We ran r2SCAN on O8 Tl1 V3 (space group Cmcm) and found that its volume is 13.3 Å3/atom. As measured, O8 Tl1 V3 (P21/m) has a volume of 13.55 Å³/atom (diffraction).
We ran r2SCAN on Cr5 S9 (space group R-3m) and found that its density ρ is 3.68 g/cc, its decomposition energy (negative if stable) is 83 meV atom⁻¹, its cohesive energy per atom is 3.99 eV/atom and its N(E_F) is 0.41 per eV per atom.